Calculations on zinc-blende InSb with PBE+D3(BJ) yield a hardness (Vickers, empirical estimate) of 2.919 GPa, a longitudinal acoustic velocity (polycrystalline average) of 3.480 km s⁻¹, a transverse elastic wave velocity in the polycrystal of 1.868 km s⁻¹ and an elastic-constant Debye temperature T$_{D}$ of 189.0 K. As measured, InSb (F-43m) has a Knoop hardness of 220 kgf/mm² (25 g load, orientation-dependent), a longitudinal speed of sound of 3.7 km/s, a transverse speed of sound of 1.91 km/s (293 K) and a Debye temperature of 200 K (zincblende, from elastic constants).

Calculations on SiGe in R-3m, rhombohedral with MACE-MPA-0 (machine-learned potential) yield a cell volume per atom of 21.7 Å³/atom.

With CHGNet 0.3.0 (machine-learned potential), we obtain for Be2RuPt in P4/mmm (at 4 GPa) a cell volume per atom of 10.9 Å³/atom.

Calculations on Sc5AlN6 in P2/m with SevenNet-l3i5+D3(BJ) (machine-learned potential) yield a bulk modulus B$_{0}$ of 216 GPa.

With revPBE, we obtain for TaBiBa$_{2}$O$_{6}$ in P4/mmm, tetragonal (under an applied pressure of 16 GPa) a density of states within about 0.2 eV of the Fermi energy of 0.118 states/eV per atom.

Calculations on tetragonal perovskite TiPbO$_{3}$ with LDA yield a cell volume per atom of 12.0 Å³/atom. When it is measured, the volume is 12.68 Å³/atom (298 K, diffraction).

With PBE, we obtain for Co3ZnF8 in P2/m a net magnetic moment μ of 0.75 μB per atom.

Calculations on HgMgSeTe in R3m, rhombohedral with PET-OMat-S (machine-learned potential) yield a VRH shear modulus G of 13.92 GPa, an isotropic Young's modulus in the Voigt–Reuss–Hill (VRH) scheme of 37.17 GPa, an elastic modulus C$_{11}$ of 63.05 GPa, an elastic modulus C$_{12}$ of 30.46 GPa, an elastic modulus C$_{13}$ of 23.28 GPa and an elastic modulus C$_{33}$ of 59.21 GPa.

Calculations on Ti2Pt2GeSi in R3m (+1.6% biaxial strain in the (0001) plane) with PW91 yield an electron effective mass of 0.58 m_0.

Calculations on WTaS$_{2}$Se$_{2}$ in P3m1, trigonal (+1.5% (0001) biaxial strain) with PBE+D3(BJ) yield a strain perpendicular to the (0001) plane of -0.410 %.

With PBE, we obtain for a sheet of PbF$_{4}$ an electron affinity χ of 7.82 eV.

Calculations on Mg$_{4}$SeTe$_{3}$ in P-6m2, hexagonal with PBEsol yield an enthalpy of formation of -0.92 eV atom⁻¹.

With PBE, we obtain for Pt2InAs in Pmn21 a density of states within about 0.2 eV of the Fermi energy of 0.294 states/eV per atom.

With PBEsol, we obtain for NiSi2 in Fm-3m an elastic modulus C$_{44}$ of 74.44 GPa, a Poisson's ratio (Voigt–Reuss–Hill average) of 0.353, a longitudinal acoustic velocity (polycrystalline average) of 6.857 km s⁻¹, a transverse elastic wave velocity in the polycrystal of 3.267 km s⁻¹ and an elastic-constant Debye temperature T$_{D}$ of 463.9 K.

Calculations on Cu$_{4}$Ni$_{2}$Pt in R3m, rhombohedral (+2% [0001] uniaxial strain) with EAM (force field) yield a cell volume per atom of 12.0 Å³/atom.

Calculations on Li2NbSe2 in P-4m2 (+1.6% biaxial strain in the (001) plane) with BLYP yield a density of states within about 0.2 eV of the Fermi energy of 0.929 states/eV per atom, a strain energy of 1.961 meV atom⁻¹ and a ⟨σ$_{∥}$⟩ (tension positive) of 0.855 GPa.